DFT results

[DFT-PBEsol] monoclinic Li3ZnScS4 [Pm]: formation enthalpy = -1.37 eV per atom
[r²SCAN+rVV10] orthorhombic Y3SbTe2Cl2 [Cmmm]: average volume per atom = 31.1 Å³/atom
[r²SCAN+rVV10] rhombohedral K4BaP2 [R-3m]: formation enthalpy = -0.52 eV per atom
[r²SCAN+rVV10] rhombohedral MnRuCl6 [R3]: average volume per atom = 22.5 Å³/atom
[r²SCAN+rVV10] orthorhombic AlPO4 [Fddd]: magnetization M = 0.00 μB per atom
[DFT-r2SCAN] rhombohedral Mn5Nb2O12 [R-3]: calculated E_gap = 1.16 eV
[DFT-r2SCAN] scheelite-type KTcO4 [I41/a]: formation enthalpy = -1.85 eV per atom [experimental value: formation enthalpy -1022 kJ/mol (assessed cycle from measured solution and combustion enthalpies)]
[DFT-r2SCAN] monoclinic LiBe2(BO3)F2 [P21]: density ρ = 2.21 g/cm3, energy relative to competing phases = 57 meV/atom, E_coh = 5.84 eV per atom
[r²SCAN+rVV10] tetragonal BaCaBe4N4 [P4/nbm]: bulk modulus B0 = 115 GPa
[DFT-r2SCAN] BaThOs4P4 [P4/mmm]: formation enthalpy = -0.78 eV per atom
[DFT-r2SCAN] RbCr5S8 [C2/m]: calculated E_gap = 1.21 eV
[DFT-r2SCAN] monoclinic InSCl [P21/m]: magnetization M = 0.00 μB per atom